Q: What does r2SCAN+U give for KFeF₄ (#63)?
A: The magnetic moment is 0.00 μB/atom.

Q: What does DFT-r2SCAN give for TaMo₇ (#71)?
A: The volume is 15.9 Å³/atom.

Task: estimate the DFT-r2SCAN result for CaPbN2 (P-4m2) (no spin).
Answer: volume 18.0 Å³/atom

Task: estimate the DFT-r2SCAN result for CdCN₂ (#166).
Answer: formation energy -0.02 eV/atom

Q: What does DFT-HSE06 give for CaHfS3 (Pnma)?
A: The computed band gap is 2.34 eV.

Q: What does DFT-r2SCAN give for SrMg₂Ga₂N₄ (#8)?
A: The shear modulus is 74 GPa and the Young's modulus is 187 GPa.

Task: estimate the DFT-r2SCAN result for MgCdGe2P4 (I-4).
Answer: volume 22.2 Å³/atom

Q: What does DFT-r2SCAN give for Nb4Mo3Ru (Pmmm)?
A: The density is 9.58 g/cm³, the energy above competing phases is 3 meV/atom, the cohesive energy is 6.30 eV/atom and the states at Fermi level is 0.53 per eV per atom.

Q: What does DFT-r2SCAN give for La₂Al₇ (#164)?
A: The tensile strain at the peak stress is 18 % and the ideal tensile strength along c is 9.42 GPa.

Task: estimate the G₀W₀@HSE06 with spin-orbit coupling result for OsGe₂ (#12).
Answer: inversion energy by G0W0 (negative if inverted) 1.07 eV and margin of the class by G0W0 1.07 eV

Q: What does GW (G₀W₀@r2SCAN) give for zinc-blende CdTe (F-43m)?
A: The computed band gap is 1.80 eV.
Experiment gives it a band gap of 1.43 eV (zincblende, 298 K).

Q: What does DFT-r2SCAN give for the (0001) surface of Ta3Fe8Ga (P3m1)?
A: The surface energy is 2.15 J/m2.

Q: What does DFT-r2SCAN give for chalcopyrite BeSnP₂?
A: The volume is 19.9 Å³/atom.

Q: What does DFT-r2SCAN give for hexagonal Mg₃BN₃?
A: The bulk modulus is 108 GPa.

Q: What does DFT-PBEsol give for CaAu2Cd5 (Immm)?
A: The magnetic moment is 0.00 μB/atom.

Task: estimate the diffusion Monte Carlo on cohesion (with LDA's fixed nodes) result for sinoite (Si₂ON₂).
Answer: cohesive energy by diffusion Monte Carlo 6.26 eV per atom

Task: estimate the DFT-r2SCAN result for RuIrO₄ (#65).
Answer: density 9.39 g/cm³, energy above competing phases -4 meV/atom, cohesive energy 5.21 eV/atom and states at Fermi level 0.35 per eV per atom

Task: estimate the DFT-r2SCAN result for TiV₅ (#12).
Answer: density 5.81 g/cm³, energy above competing phases 11 meV/atom, cohesive energy 4.67 eV/atom and states at Fermi level 0.89 per eV per atom

Q: What does r2SCAN+rVV10 give for Ni₅Si (#65)?
A: The volume is 10.4 Å³/atom.

Task: estimate the diffusion Monte Carlo on cohesion (with LDA's fixed nodes) result for LiBaPO₄ (#173).
Answer: cohesive energy by diffusion Monte Carlo 5.55 eV per atom

Task: estimate the PBEsol+DMFT at 600 K result for Li3Sr3Ni4N4 (Immm).
Answer: magnetic ions' share of the states at the poorer edge of the gap by DMFT, taken as 0 if there is no gap or a wide band sets it 0.00 %

Task: estimate the r2SCANh result for SrO₂ (#71).
Answer: volume 15.1 Å³/atom
As measured, SrO2 (I4/mmm) has a volume of 13.76 Å³/atom (diffraction).

Q: What does DFT-PBEsol give for MnFe2B4 (Immm)?
A: The volume is 7.5 Å³/atom.

Task: estimate the the RPA on the volume (on r2SCAN's orbitals) result for Th₃As₂N₂ (#12).
Answer: volume by the RPA 22.52 Å³ per atom